Computed values

NaN₃ (sodium azide) (#12) (under 3 GPa pressure) was studied in PBEsol, where its lowest optical phonon at the zone centre (negative if imaginary) equals 159.0 cm⁻¹, its mean electronic relative permittivity equals 2.577 and its long-wavelength refractive index (mean over directions) equals 1.605. In experiments on NaN3 (R-3m) at ambient pressure, the electronic permittivity is 2.2 and the refractive index is 1.52 (along c).
Within PBE, fcc cobalt is found to have a density of states within about 0.2 eV of the Fermi level of 1.123 states/eV per atom, a mean Fermi velocity of 3.816 10⁵ m/s, a spin polarisation near the Fermi level of -73.75 % and a largest spin moment on one atom of 1.683 μB. In experiments on Co (cubic close-packed (fcc), nanocrystalline, Fm-3m), the ordered moment is 1.8 μB (film, 21.6 nm, for Co, 300 K, SQUID magnetometry).